Relaxed structures from a DFT study of Rh on Mg's site in MgAl2O4 (Fd-3m)

They can include metastable forms and reference structures, such as a clean host or a free molecule. Learned potentials proposed many of the starting structures, and made any amorphous part.

A periodic cell (Al52Mg25O104Rh, charge +2, atomic moments summing to 0.9 μB), relaxed in r2SCAN:
182
Lattice="12.1271 4.0424 0 4.0424 0 12.1271 0 -12.1271 4.0424" pbc="T T T"
Mg 9.106 1.002 1.004
O 1.917 -2.169 1.908
O 10.002 -2.147 1.916
O 4.146 0.109 1.906
O 12.242 0.069 1.903
Al 2.037 -4.078 2.025
Al 8.089 -2.031 2.025
Al 6.089 -0.013 2.028
Al 12.143 1.926 2.016
O 3.938 -4.164 2.132
O 6.177 -1.914 2.13
O 7.991 -0.113 2.13
O 10.248 2.147 2.112
Mg 7.057 -5.054 3.032
Mg 3.035 -1.032 3.032
Mg 11.101 -1.013 3.03
O 6.166 -8.206 3.937
O 3.934 -5.955 3.938
O 10.226 -4.158 3.944
O 2.136 -4.149 3.932
O 7.981 -1.91 3.932
O 6.179 -0.105 3.926
O 12.034 2.137 3.913
Al 8.07 -8.09 4.036
Al 2.033 -6.04 4.043
O 12.052 -5.863 3.973
Al 4.052 -4.042 4.045
Al 12.124 -3.944 4.047
Al 6.069 -2.023 4.046
Al 8.093 0.001 4.039
Al 10.114 2.016 4.04
Al 10.039 -6.049 4.052
O 1.908 0.111 4.143
O 10.006 0.121 4.147
O 8.213 1.921 4.137
O 4.137 -10.237 4.155
O 1.903 -7.955 4.157
O 10.027 -7.959 4.16
O 8.181 -6.176 4.159
O 5.957 -3.932 4.157
O 4.158 -2.131 4.153
O 12.238 -2.094 4.161
Rh 0.977 -11.124 5.011
Mg 5.044 1.006 5.038
Mg 5.048 -7.079 5.054
Mg 9.089 -3.026 5.063
Mg 13.147 1.007 5.061
O 5.966 -10.224 5.947
O 8.188 -7.977 5.948
O 10.017 -6.184 5.95
O 8.2 0.12 5.944
O 10.005 1.925 5.942
Al 4.1 -10.117 6.047
O 1.907 -6.147 5.959
O 4.154 -3.929 5.956
O 12.229 -3.908 5.954
O 5.959 -2.13 5.955
O 2.065 -9.979 6.111
O 12.097 -8.257 6.144
Al 10.049 -8.091 6.055
Al 2.003 -8.01 6.054
Al 8.067 -6.06 6.076
Al 6.061 -4.041 6.066
Al 4.05 -2.025 6.063
Al 12.114 -1.989 6.08
Al 2.028 -0.01 6.085
Al 10.105 0.01 6.069
Al 8.089 2.023 6.054
O 3.898 -8.228 6.151
O 6.167 -5.959 6.174
O 7.978 -4.158 6.18
O 2.134 -1.907 6.178
O 10.209 -1.901 6.177
O 3.93 -0.108 6.171
O 12.012 -0.094 6.183
Mg 7.076 -9.102 7.073
Mg 3.036 -5.036 7.08
Mg 11.108 -5.033 7.088
Mg 7.083 -1.008 7.057
O 3.888 -10.023 7.93
O 2.107 -8.228 7.944
O 10.257 -8.185 7.936
O 7.976 -5.966 7.975
O 6.171 -4.161 7.978
O 3.937 -1.905 7.982
O 12.01 -1.906 7.982
O 10.207 -0.103 7.983
Al 2.004 -10.116 8.143
Al 4.033 -8.094 8.072
Al 6.055 -6.074 8.079
Al 8.077 -4.044 8.092
Al 10.097 -2.011 8.092
Al 4.039 -0.008 8.073
Al 12.123 0.006 8.096
Al 14.149 2.014 8.092
Al 12.142 -8.099 8.151
O 5.935 -7.995 8.174
O 4.138 -6.195 8.178
O 12.237 -6.192 8.181
O 9.986 -3.925 8.204
O 8.18 -2.122 8.209
O 5.953 0.109 8.184
O 14.037 0.109 8.198
O 12.241 1.913 8.204
Mg 9.104 -7.085 9.089
Mg 5.051 -3.04 9.095
Mg 13.13 -3.036 9.089
Mg 9.087 1.011 9.107
O 4.139 -8 9.972
O 12.24 -7.981 10.013
O 5.942 -6.196 9.982
O 14.032 -6.181 10.007
O 8.183 -3.932 10.005
O 9.983 -2.126 10.009
Al 6.059 -0.007 10.045
O 4.163 0.125 10.027
O 12.24 0.106 10.003
O 14.042 1.902 10.001
Al 6.059 -8.097 10.092
Al 4.033 -6.083 10.093
Al 12.115 -6.064 10.126
Al 10.101 -4.044 10.113
Al 8.083 -2.031 10.11
Al 14.147 -0.013 10.104
Al 12.133 2.015 10.107
O 6.171 -10.003 10.198
O 7.973 -8.2 10.206
O 10.216 -5.961 10.214
O 3.934 -4.17 10.21
O 12.018 -4.161 10.214
O 6.158 -1.896 10.242
O 14.254 -1.928 10.211
O 10.219 2.124 10.223
O 7.939 -0.101 10.255
Mg 3.029 -9.095 11.115
Mg 11.116 -9.104 11.135
Mg 7.077 -5.091 11.1
Mg 11.136 -1.027 11.117
Mg 15.157 3.006 11.114
O 7.972 -10.004 12.014
O 6.169 -8.208 12.01
O 14.266 -8.193 12.032
O 3.929 -5.984 12.007
O 12.018 -5.962 12.026
O 10.215 -4.16 12.019
O 7.961 -1.908 12.029
O 14.262 -0.128 12.018
O 12.03 2.135 12.022
Al 6.074 -10.105 12.104
Al 8.087 -8.09 12.122
Al 10.102 -6.072 12.131
Al 4.037 -4.085 12.112
Al 12.125 -4.053 12.133
Al 6.065 -2.12 12.134
Al 14.148 -2.039 12.124
O 6.15 -0.177 12.092
Al 8.155 -0.017 12.14
Al 10.124 2.018 12.119
O 4.158 -10.219 12.227
O 9.996 -7.982 12.239
O 8.194 -6.185 12.238
O 5.955 -3.979 12.232
O 14.042 -3.953 12.249
O 4.161 -2.16 12.239
O 12.243 -2.149 12.244
O 10.018 0.103 12.24
Mg 5.062 -7.079 13.133
Mg 9.101 -3.044 13.143
Mg 13.141 -7.075 13.15
O 8.195 -7.983 14.037
O 9.997 -6.183 14.041
O 12.244 -3.949 14.049
O 5.949 -10.228 14.06
Al 4.05 -10.093 14.085
Al 10.104 -8.09 14.145
Al 8.093 -6.074 14.15
Al 14.145 -4.041 14.15
O 3.941 -8.203 14.275
O 12.022 -8.196 14.269
O 6.178 -5.968 14.265
O 14.291 -5.967 14.294
Mg 7.078 -9.079 15.161

A periodic cell (Al24Mg11O48Rh, charge -3), relaxed in r2SCAN with forces of up to 0.28 eV/Å left:
84
Lattice="-8.0847 -4.0424 4.0424 -4.0424 4.0424 8.0847 -4.0424 8.0847 -4.0424" pbc="T T T"
Al -3.991 5.97 -1.964
O -5.916 6.182 -1.914
O -9.972 3.849 -0.184
O -5.921 7.966 -0.148
Al -8.161 4.046 -0.014
O -4.204 6.017 0.013
Al -6.089 6.055 -0.007
O -4.104 1.881 0.141
Al -2.014 1.884 0.127
O -6.254 4.147 0.112
O -8.009 5.965 0.094
Mg -7.107 9.093 0.944
Mg -7.103 1.025 0.988
Rh -12 5.023 1.028
O -10.142 1.748 1.912
O -8.039 4.162 1.911
O -6.248 5.961 1.908
O -8.205 -0.095 2.034
O -4.134 0.048 1.975
Al -2.059 0.056 1.96
O -2.472 1.946 2.014
Al -4.237 1.972 2.045
Al -6.152 4.061 2.039
Al -8.155 6.075 2.019
O -4.28 3.931 2.141
O -8.176 8.002 2.146
Al -10.107 8.12 2.064
O -6.082 2.16 2.167
O -9.962 6.255 2.202
O -11.766 3.629 2.402
Mg -9.258 3.082 2.977
Mg -5.074 7.025 3.015
Mg -5.295 -1.112 3.126
O -7.706 -1.676 3.696
O -9.94 -0.217 3.974
Al -8.038 0.036 4.034
O -4.259 2.144 3.964
O -6.021 3.969 3.955
Al -4.06 3.998 4.028
Al -10.115 6.065 4.044
O -8.184 6.173 3.979
O -9.983 8.004 3.995
Al -6.12 2.091 4.128
Al -12.09 3.989 4.091
Al -8.073 8.06 4.051
O -6.178 8.116 4.148
O -6.138 0.25 4.213
O -8.033 1.955 4.157
O -12.006 5.923 4.195
O -7.95 9.921 4.191
O -10.162 4.17 4.268
Mg -11.144 9.142 5.048
Mg -11.108 0.87 5.098
Mg -7.114 5.037 5.139
O -3.922 4.112 5.902
O -7.967 0.163 5.967
O -6.187 2 6.043
O -12.038 4.117 5.97
O -10.243 5.954 5.993
Al -14.152 8.021 6.032
O -7.95 8.121 5.997
Al -8.1 2.036 6.086
Al -10.135 4.029 6.088
O -14.04 6.103 6.138
Al -12.138 6.056 6.055
O -12.227 7.955 6.137
Al -6.021 7.995 6.073
O -10.039 2.094 6.155
O -8.277 3.923 6.205
O -5.903 6.094 6.249
Mg -9.014 -1.242 6.866
Mg -9.155 7.085 7.096
Mg -4.975 3.211 7.302
O -12.239 6.146 7.944
Al -10.128 1.903 8.024
O -8.279 2.086 7.96
O -10.103 3.876 7.966
O -10.226 -0.005 8.099
Al -8.262 4.009 8.144
Al -14.151 6.041 8.088
O -12.038 1.857 8.162
O -6.501 4.04 8.176
O -10.167 1.819 9.862
Al -12.066 1.996 10.074

A periodic cell (Al24Mg11O48Rh, charge -3), relaxed in r2SCAN with forces of up to 0.46 eV/Å left:
84
Lattice="-8.0847 -4.0424 4.0424 -4.0424 4.0424 8.0847 -4.0424 8.0847 -4.0424" pbc="T T T"
Al -2.05 4.04 -2.013
Al -4.06 6.068 -2.012
Al -6.029 8.069 -2.01
O -5.957 6.157 -1.867
O -4.111 6.182 -0.086
O -5.891 8.015 -0.098
Al -1.974 2.015 -0.003
Al -5.98 6.106 0.043
O -3.912 1.893 0.121
Al -8.168 4.2 0.132
O -6.158 4.179 0.117
O -7.757 6.154 0.17
Rh -10.326 4.893 0.82
Mg -7.098 1.073 0.991
Mg -7.117 9.037 0.953
O -3.941 0.06 1.94
O -10.263 1.85 1.91
O -2.131 1.902 1.908
O -6.055 5.992 1.938
Al -4.03 1.971 2.023
Al -5.986 4.085 2.005
Al -8.103 6.083 2.024
O -8.213 -0.068 2.08
O -5.917 2.14 2.097
O -4.103 3.926 2.08
O -7.761 4.212 2.057
O -12.269 3.891 2.164
O -8.195 8.018 2.184
O -9.984 6.343 2.259
Mg -9.217 3.22 2.802
Mg -5.042 7.163 3.017
Mg -5.191 -1.226 3.206
O -8.237 -1.836 3.853
O -10.004 -0.094 3.933
O -4.143 2.139 3.897
O -5.908 3.943 3.891
Al -8.081 0.02 4.017
Al -6.068 2.061 4.023
Al -12.1 4.09 4.003
Al -4.036 4.077 3.956
O -8.198 6.188 3.981
O -10.048 8.006 4.007
O -7.996 1.986 4.104
Al -10.124 6.11 4.067
Al -8.136 8.047 4.102
O -6.177 0.184 4.154
O -10.202 4.201 4.182
O -12.001 5.998 4.167
O -6.207 8.179 4.156
O -8.127 9.832 4.234
Mg -11.068 1.045 5.048
Mg -7.043 5.03 5.016
Mg -11.161 9.132 5.113
O -4.061 4.24 5.741
O -7.981 0.188 5.938
O -6.144 1.99 5.967
Al -8.062 2.081 6.025
O -11.979 4.19 5.957
O -10.242 6.002 5.992
O -14.008 6.056 6.037
O -7.983 8.141 6.02
Al -6.062 0.079 6.099
Al -10.097 4.089 6.059
Al -12.17 6.102 6.075
O -5.983 6.197 6.14
O -9.974 2.18 6.158
O -8.185 3.975 6.179
O -12.344 8.023 6.222
Mg -9.041 -1.032 7.015
Mg -9.102 7.067 7.128
Mg -4.801 3.152 7.165
O -14.867 7.605 7.569
Al -10.11 2.054 8.045
O -8.199 2.152 7.96
O -9.989 3.983 7.962
O -12.34 6.234 7.993
O -10.205 0.117 8.113
O -11.999 1.972 8.09
Al -8.062 4.037 8.109
Al -14.251 6.023 8.057
O -6.16 4.145 8.196
O -10.257 1.931 9.89
Al -10.197 -0.017 10.026
Al -12.143 2.052 10.068

A periodic cell (Al24Mg11O48Rh, charge -2, atomic moments summing to 0.9 μB), relaxed in r2SCAN with forces of up to 0.28 eV/Å left:
84
Lattice="-8.0847 -4.0424 4.0424 -4.0424 4.0424 8.0847 -4.0424 8.0847 -4.0424" pbc="T T T"
Al -4.044 6.007 -2.036
O -5.932 6.086 -1.95
Al -6.085 8.027 -1.994
O -9.912 3.901 -0.11
O -4.136 6.084 -0.093
O -5.951 7.904 -0.084
Al -1.981 2 0.012
Al -8.033 4.008 -0.018
O -7.785 5.864 -0.03
Al -5.996 5.985 -0.049
O -3.91 1.876 0.141
O -6.078 4.085 0.1
Mg -6.998 9.14 0.971
Mg -7.042 1.007 1.067
O -9.624 6.557 1.326
Rh -10.935 5.164 1.736
O -10.234 1.858 1.908
O -2.128 1.88 1.939
O -7.882 4.156 1.867
O -6.108 5.943 1.888
Al -8 6.092 1.899
O -3.947 0.065 1.977
Al -4.021 1.997 2.046
Al -6.006 4.052 1.99
O -8.229 -0.109 2.079
O -5.913 2.182 2.104
O -4.098 3.934 2.148
O -8.07 8.097 2.145
O -12.336 3.787 2.212
Mg -9.228 3.207 2.914
Mg -5.052 7.031 3.086
Mg -5.137 -1.107 3.272
O -8.241 6.126 3.812
O -10.029 7.874 3.798
O -8.241 -1.846 3.868
O -10.029 -0.111 3.909
O -4.142 2.151 3.937
O -5.925 3.98 3.918
Al -8.104 0.038 3.991
O -6.247 0.32 3.986
Al -6.108 2.117 3.996
Al -10.16 5.908 3.995
Al -8.088 8.061 3.985
O -8.046 2.038 4.117
Al -12.131 3.955 4.106
Al -3.991 4.033 4.051
O -12.098 5.863 4.239
O -6.182 8.162 4.154
O -7.982 9.967 4.158
O -10.248 3.992 4.35
Mg -7.125 5.04 5.016
Mg -11.089 9.018 5.014
Mg -11.061 1.008 5.079
Al -6.011 0.094 5.941
O -7.962 0.178 5.891
O -6.167 1.983 5.929
O -7.999 8.129 5.903
Al -8.089 2.055 6.038
O -12.035 4.11 6.046
O -3.901 4.135 5.952
O -10.206 5.917 5.957
Al -6.076 8.05 6.043
Al -12.122 6.018 6.101
O -5.987 6.141 6.142
Al -14.115 8.074 6.114
O -8.193 3.945 6.221
Al -10.12 4.007 6.156
O -14.021 6.162 6.21
O -12.188 7.914 6.155
O -9.983 2.101 6.253
Mg -8.975 -1.061 7.014
Mg -5.012 3.06 7.107
Mg -9.055 7.004 7.066
O -8.157 2.114 7.988
O -9.974 3.916 8.035
O -12.197 6.13 7.992
Al -10.058 1.984 8.136
Al -8.067 4.012 8.141
Al -14.144 6.073 8.104
O -10.151 0.07 8.207
O -11.974 1.886 8.22
O -6.174 4.128 8.226
O -10.183 1.894 10.02
Al -12.112 2.004 10.138

A periodic cell (Al24Mg11O48Rh, charge +3), relaxed in HSE06:
84
Lattice="-8.0847 -4.0424 4.0424 -4.0424 4.0424 8.0847 -4.0424 8.0847 -4.0424" pbc="T T T"
Al -4.026 5.942 -2.031
O -5.901 6.203 -1.941
O -4.111 6.215 -0.162
O -5.904 7.996 -0.155
Al -2.119 2 0.009
O -10.054 3.984 -0.03
Al -7.981 4.059 0.005
Al -6.028 6.078 -0.023
O -3.954 1.896 0.12
O -6.133 4.176 0.094
O -7.957 5.962 0.097
Mg -7.082 1.01 1.025
Rh -11.127 5.055 0.997
Mg -7.073 9.095 1.001
O -3.957 0.109 1.909
O -10.214 1.875 1.909
O -2.119 1.892 1.899
O -7.967 4.176 1.889
O -6.13 5.966 1.878
Al -2.119 0.004 2.007
Al -4.061 2.023 2.026
Al -6.03 4.044 2.016
Al -7.979 6.059 1.998
O -5.962 2.145 2.128
O -4.137 3.926 2.11
O -12.153 3.985 2.069
O -10.064 6.104 2.056
O -8.233 7.933 2.103
O -8.175 -0.162 2.169
Mg -5.065 -1 3.021
Mg -9.094 3.052 3.028
Mg -5.029 7.05 3.028
O -9.954 -0.162 3.947
O -4.153 2.132 3.928
O -5.94 3.957 3.916
O -8.241 6.141 3.882
O -10.019 7.932 3.89
O -8.13 -1.97 3.992
Al -8.076 0.113 4.046
Al -6.06 2.057 4.029
Al -4.039 4.033 4.011
Al -8.096 8.039 4.026
O -7.975 1.954 4.147
Al -12.117 4.059 4.142
Al -10.124 6.059 4.145
O -6.186 0.117 4.156
O -10.233 4.176 4.156
O -12.025 5.962 4.165
O -6.178 8.127 4.157
O -7.968 9.962 4.155
Mg -11.097 1.009 5.04
Mg -7.074 5.049 5.049
Mg -11.122 9.095 5.049
O -7.966 0.117 5.936
O -6.179 1.949 5.943
O -7.965 8.127 5.945
Al -6.077 0.109 6.045
O -12.029 4.176 5.989
O -3.916 4.153 5.959
O -10.245 5.967 5.993
Al -8.093 2.057 6.062
Al -10.106 4.044 6.093
Al -12.146 6.078 6.095
Al -6.047 8.033 6.075
O -9.994 2.145 6.16
O -8.206 3.957 6.183
O -5.907 6.132 6.215
O -14.064 6.203 6.222
O -12.278 7.995 6.218
Mg -9.101 -1 7.058
Mg -5.054 3.03 7.068
Mg -9.094 7.05 7.094
O -8.195 2.132 7.97
O -10.013 3.926 7.986
O -12.285 6.215 8.011
Al -10.097 2.023 8.061
Al -8.111 4.033 8.084
Al -14.154 5.943 8.097
O -10.213 0.109 8.165
O -12.002 1.896 8.168
O -6.163 4.153 8.207
Al -10.115 0.004 10.003
O -10.224 1.892 10.003
Al -12.113 2 10.003

A periodic cell (Al24Mg11O48Rh, charge +2, net moment 1 μB), relaxed in HSE06 with forces of up to 0.12 eV/Å left:
84
Lattice="-8.0847 -4.0424 4.0424 -4.0424 4.0424 8.0847 -4.0424 8.0847 -4.0424" pbc="T T T"
Al -4.029 5.96 -2.03
O -5.923 6.181 -1.932
O -5.912 7.98 -0.151
O -4.132 6.181 -0.138
Al -2.081 2.023 0.013
O -10.043 3.873 -0.02
Al -8.02 4.035 0.009
Al -6.043 6.061 -0.02
O -3.937 1.906 0.123
O -6.154 4.159 0.101
O -7.974 5.948 0.095
Mg -7.072 1.014 1.023
Rh -11.149 5.044 0.974
Mg -7.07 9.087 0.996
O -3.938 0.113 1.912
O -10.211 1.858 1.911
O -2.105 1.895 1.906
O -7.978 4.168 1.895
O -6.154 5.961 1.883
Al -2.079 -0.007 2.009
Al -4.047 2.028 2.03
Al -6.04 4.047 2.019
Al -8.025 6.06 1.992
O -10.08 6.194 2.041
O -8.184 -0.133 2.147
O -5.952 2.149 2.13
O -12.143 3.872 2.08
O -4.136 3.934 2.122
O -8.224 7.944 2.103
Mg -5.061 -0.992 3.03
Mg -9.106 3.041 3.016
Mg -5.034 7.051 3.024
O -9.975 -0.133 3.939
O -4.145 2.142 3.933
O -5.939 3.959 3.923
O -8.242 6.144 3.88
O -10.019 7.944 3.899
O -8.13 -1.835 3.992
Al -8.079 0.104 4.043
Al -6.058 2.057 4.034
Al -4.036 4.044 4.027
Al -8.1 8.046 4.023
O -6.177 0.147 4.144
O -7.976 1.96 4.147
Al -12.114 4.035 4.103
O -10.228 4.168 4.144
O -12.027 5.947 4.148
Al -10.13 6.06 4.097
O -6.181 8.131 4.15
O -7.974 9.948 4.148
Mg -7.076 5.061 5.047
Mg -11.099 1.014 5.05
Mg -11.126 9.087 5.053
O -7.978 0.147 5.945
O -6.176 1.947 5.946
O -7.973 8.131 5.941
Al -6.082 0.082 6.041
O -12.022 4.159 5.969
O -3.916 4.164 5.978
O -10.239 5.961 5.969
Al -8.088 2.057 6.064
Al -10.104 4.047 6.082
Al -12.143 6.061 6.08
Al -6.053 8.046 6.069
O -9.993 2.149 6.17
O -8.199 3.959 6.183
O -5.913 6.144 6.21
O -14.054 6.181 6.2
O -12.274 7.981 6.21
Mg -9.092 -0.992 7.061
Mg -5.049 3.021 7.074
Mg -9.098 7.05 7.089
O -8.19 2.142 7.977
O -10 3.934 7.986
O -12.261 6.182 7.991
Al -10.093 2.028 8.076
Al -8.095 4.044 8.087
Al -14.153 5.96 8.094
O -10.21 0.113 8.185
O -12 1.906 8.185
O -6.144 4.164 8.206
Al -10.114 -0.007 10.044
O -10.216 1.895 10.017
Al -12.11 2.023 10.041

A periodic cell (Al24Mg11O48Rh, charge +1, net moment 2 μB), relaxed in HSE06:
84
Lattice="-8.0847 -4.0424 4.0424 -4.0424 4.0424 8.0847 -4.0424 8.0847 -4.0424" pbc="T T T"
Al -4.041 6.026 -2.046
O -5.947 6.17 -1.931
O -4.142 6.19 -0.147
O -5.937 7.979 -0.139
Al -2.099 2.037 0.016
O -9.902 3.839 -0.024
Al -8 4.017 0.008
Al -6.047 6.067 -0.019
O -3.963 1.91 0.119
O -6.137 4.154 0.107
O -7.958 5.938 0.099
Rh -11.114 5.046 0.83
Mg -7.061 0.999 1.036
Mg -7.059 9.093 1.005
O -3.947 0.112 1.913
O -10.21 1.883 1.904
O -2.155 1.912 1.916
O -7.943 4.153 1.908
O -6.15 5.958 1.893
Al -2.055 -0.002 2.005
Al -4.054 2.024 2.038
Al -6.042 4.049 2.032
Al -8.047 6.063 2
O -5.952 2.141 2.147
O -12.248 3.917 2.073
O -4.144 3.938 2.142
O -9.981 6.188 2.079
O -8.192 7.97 2.115
O -8.196 -0.129 2.155
Mg -5.044 -1 3.047
Mg -9.1 3.044 3.007
Mg -5.031 7.061 3.023
O -10.022 -0.096 3.928
O -4.151 2.138 3.95
O -5.939 3.948 3.947
O -8.206 6.162 3.902
O -10 7.958 3.905
O -8.283 -1.827 4.026
Al -6.064 2.041 4.049
Al -12.119 4.048 4.039
Al -4.039 4.037 4.047
Al -10.111 6.055 4.04
Al -8.086 8.066 4.023
Al -8.109 0.079 4.056
O -6.191 0.122 4.149
O -10.222 4.157 4.13
O -12.017 5.953 4.137
O -7.956 9.979 4.137
O -7.982 1.946 4.153
O -6.165 8.153 4.151
Mg -11.117 9.082 5.044
Mg -11.131 1.029 5.051
Mg -7.084 5.057 5.053
O -12.016 4.148 5.94
O -10.217 5.948 5.94
O -7.979 8.171 5.933
Al -6.066 0.033 6.047
O -7.982 0.137 5.956
O -6.18 1.926 5.953
O -3.91 4.164 6.007
Al -8.091 2.038 6.072
Al -10.108 4.04 6.06
Al -12.115 6.051 6.06
Al -6.073 8.071 6.071
O -10.002 2.136 6.177
O -8.205 3.941 6.18
O -14.029 6.177 6.188
O -5.945 6.163 6.195
O -12.239 7.968 6.189
Mg -9.097 -1.009 7.055
Mg -5.064 3.023 7.085
Mg -9.098 7.063 7.061
O -8.202 2.132 7.985
O -10.006 3.922 7.983
O -12.208 6.144 7.968
Al -10.101 2.023 8.084
Al -8.102 4.041 8.089
Al -14.12 5.979 8.09
O -10.212 0.11 8.201
O -12.007 1.904 8.206
O -6.185 4.165 8.193
Al -10.086 -0.016 10.068
O -10.228 1.892 10.051
Al -12.137 2.027 10.074

A periodic cell (Al24Mg11O48Rh, net moment 3 μB), relaxed in HSE06:
84
Lattice="-8.0847 -4.0424 4.0424 -4.0424 4.0424 8.0847 -4.0424 8.0847 -4.0424" pbc="T T T"
Al -4.051 6.04 -2.014
O -5.971 6.157 -1.901
O -9.931 3.871 -0.18
O -4.163 6.157 -0.095
O -5.97 7.962 -0.095
Al -2.045 2.029 -0.012
Al -8.058 4.03 -0.012
Al -6.067 6.058 0.003
O -3.94 1.908 0.11
O -6.168 4.145 0.113
O -7.976 5.944 0.115
Mg -7.062 1.009 1.003
Rh -11.114 5.047 1.008
Mg -7.077 9.098 1.005
O -3.944 0.105 1.912
O -10.22 1.915 1.902
O -2.136 1.906 1.906
O -7.972 4.151 1.908
O -6.169 5.946 1.914
Al -2.05 -0.012 2.031
Al -4.045 2.019 2.022
Al -6.063 4.037 2.022
Al -8.06 6.069 2.029
O -8.201 -0.094 2.111
O -5.952 2.13 2.131
O -4.153 3.927 2.131
O -8.179 7.99 2.139
O -12.302 3.871 2.191
O -9.934 6.236 2.189
Mg -5.061 -1.023 3.04
Mg -9.102 3.036 3.021
Mg -5.053 7.075 3.029
O -8.254 -1.85 3.869
O -10.011 -0.094 3.922
O -4.154 2.131 3.928
O -5.95 3.93 3.93
O -8.179 6.182 3.944
O -9.984 7.99 3.944
Al -8.093 0.027 4.03
Al -6.062 2.024 4.04
Al -4.04 4.038 4.036
Al -8.081 8.09 4.042
O -7.974 1.921 4.149
Al -12.134 4.029 4.065
O -12.008 5.944 4.147
Al -10.093 6.069 4.063
O -6.171 8.194 4.148
O -6.175 0.114 4.153
O -10.215 4.151 4.15
O -7.968 10.001 4.154
Mg -7.073 5.046 5.049
Mg -11.118 9.098 5.046
Mg -11.119 1.009 5.06
O -7.97 0.114 5.947
O -3.926 4.154 5.945
O -6.17 1.922 5.953
O -12.01 4.145 5.955
O -10.208 5.946 5.954
O -7.974 8.194 5.951
Al -6.052 0.027 6.071
Al -8.082 2.023 6.061
Al -10.1 4.037 6.06
Al -12.119 6.057 6.055
Al -6.065 8.09 6.058
O -9.991 2.13 6.171
O -8.193 3.93 6.172
O -14.023 6.157 6.152
O -5.967 6.182 6.156
O -12.218 7.961 6.152
Mg -9.082 -1.023 7.061
Mg -5.043 3.042 7.08
Mg -9.093 7.075 7.07
O -8.194 2.131 7.969
O -9.992 3.927 7.97
O -12.218 6.157 7.959
Al -10.101 2.019 8.078
Al -8.086 4.038 8.082
Al -14.137 6.04 8.071
O -10.21 0.105 8.178
O -12.013 1.908 8.182
O -6.178 4.154 8.197
O -10.216 1.906 9.987
Al -10.092 -0.012 10.072
Al -12.134 2.029 10.077

A periodic cell (Al24Mg11O48Rh, charge -1, net moment 2 μB), relaxed in HSE06:
84
Lattice="-8.0847 -4.0424 4.0424 -4.0424 4.0424 8.0847 -4.0424 8.0847 -4.0424" pbc="T T T"
Al -4.061 6.073 -2.007
Al -6.112 8.07 -1.984
O -5.987 6.146 -1.889
O -9.845 3.86 -0.268
O -4.172 6.145 -0.073
O -6.01 7.949 -0.052
Al -2.028 2.028 -0.004
Al -8.044 4.028 -0.031
Al -6.071 6.059 0.016
O -3.946 1.907 0.11
O -6.159 4.14 0.117
O -7.959 5.938 0.117
Mg -7.053 1.005 1.005
Rh -11.109 4.945 0.998
Mg -7.094 9.109 1.013
O -3.97 0.094 1.926
O -10.223 1.928 1.898
O -2.169 1.906 1.916
O -7.962 4.144 1.906
O -6.174 5.941 1.929
Al -10.11 0.016 2.014
Al -4.056 2.015 2.024
Al -6.068 4.04 2.026
Al -8.086 6.067 2.027
Al -10.096 8.095 2.028
O -8.204 -0.084 2.102
O -5.955 2.133 2.134
O -4.16 3.928 2.134
O -8.174 8.002 2.146
O -9.926 6.257 2.202
O -12.386 3.872 2.271
Mg -9.114 3.053 3.009
Mg -5.061 7.079 3.034
Mg -5.095 -1.062 3.077
O -8.273 -1.827 3.858
O -10.024 -0.081 3.918
O -4.161 2.136 3.929
O -5.952 3.931 3.934
O -9.975 8.004 3.95
Al -8.092 0.012 4.033
Al -6.067 2.027 4.046
Al -4.035 4.039 4.034
Al -10.095 6.067 4.039
O -8.17 6.188 3.952
Al -8.081 8.101 4.042
O -7.979 1.929 4.145
Al -12.151 4.031 4.074
O -6.171 8.21 4.147
O -6.175 0.134 4.153
O -10.215 4.144 4.161
O -12.004 5.938 4.163
O -7.965 10.016 4.155
Mg -7.075 5.048 5.049
Mg -11.109 9.111 5.03
Mg -11.12 1.008 5.069
O -7.971 0.134 5.949
O -3.917 4.15 5.928
O -10.192 5.94 5.947
O -6.164 1.932 5.959
O -12.004 4.138 5.962
Al -14.105 8.067 6.008
O -7.975 8.212 5.951
Al -8.078 2.027 6.057
Al -10.096 4.039 6.055
O -14.009 6.142 6.132
Al -12.105 6.056 6.05
O -5.976 6.188 6.149
O -12.171 7.948 6.111
O -9.99 2.132 6.169
O -8.189 3.93 6.172
Mg -9.045 -1.064 7.027
Mg -5.032 3.069 7.093
Mg -9.088 7.08 7.06
O -12.191 6.14 7.949
O -8.195 2.136 7.963
O -9.99 3.927 7.964
Al -10.1 2.015 8.069
Al -8.09 4.038 8.089
Al -14.126 6.067 8.059
O -10.197 0.093 8.154
O -12.013 1.907 8.179
O -6.197 4.151 8.206
O -10.208 1.904 9.957
Al -12.127 2.026 10.099
